[r²SCAN] MgCdZn2S4 (R3m): volume = 21.7 Å³/atom
[B1WC] Bi₂GaO₄F (C2/m): calculated smallest direct gap = 3.388 eV
[PET-OMAD-S (machine-learned potential)] NbTaSi₂C₄ (P3m1), ε_[112̄0] = -0.8%, uniaxial (remark: without LO-TO splitting): top optical phonon = 724 cm-1
[B3LYP+SOC] arsenopyrite-type iridium pernitride, uniaxially strained by +1.5% along [100], zero transverse strain: energy relative to the unstrained cell = 4.816 meV/atom, uniaxial stress, positive in tension = 10.78 GPa
[PET-OMat-S (machine-learned potential)] ordered Mg₀.₂₅Zn₀.₇₅Te (Amm2): volume = 30.8 Å³/atom
[GGA-PBEsol] intermetallic Ti₃TaNi₂ (Fmm2): energy of formation = -0.29 eV/atom
[DD-RSH-CAM] zinc-blende beryllium telluride, ε_[001] = +0.5%, uniaxial: calculated smallest direct gap = 4.641 eV; vs measured: unstrained BeTe (zinc blende, F-43m): smallest direct gap 4.1 eV (300 K, optical reflection)
[GGA-PBEsol] CaMgSc4In6 (C2/m): bulk modulus = 61 GPa
[r²SCAN] HfO2 (Pca21): volume = 11.0 Å³/atom; vs measured: HfO2 (P21/c): volume 11.53 Å³/atom (diffraction)
[GGA-PBEsol] Ta2NbVN4 (Pmm2): elastic Debye temperature = 701.9 K
[GGA-PBEsol] K2ScSbTe3S (Pm), +2.4% uniaxial strain along [001], other dimensions held: lowest optical phonon at the zone centre (negative if imaginary) = 45.98 cm⁻¹, mean electronic relative permittivity = 9.559, long-wavelength refractive index (mean over directions) = 3.092
[r²SCAN] intermetallic Co₃ZnAl₂ (P4/mmm): density = 7.263 g/cm³, mean distance to the nearest neighbour = 2.434 Å, lattice constant a = 2.825 Å, lattice constant c = 8.485 Å, mean distance from the Zn site to its 8 nearest neighbours = 2.467 Å
[HSE] zirconium platinum silicide ZrPt₆Si₄ (P6̄m2): calculated band gap = 0.00 eV
[PET-MAD-S 1.6 (machine-learned potential)] ZrNbGe₂Sb₂ (P4mm) (remark: without LO-TO splitting): top optical phonon = 225 cm-1
[HSE] InGa₆P₄Sb₃ (Cm): calculated band gap = 0.76 eV
[GGA-PBEsol] nickel palladium silver oxide NiPdAg₂O₄ (P2/m) (remark: doubtful: the cell and its end members may not have kept one structure): energy of mixing from PdAgO2 and NiAgO2 in the P2/m structure = 29.30 meV/atom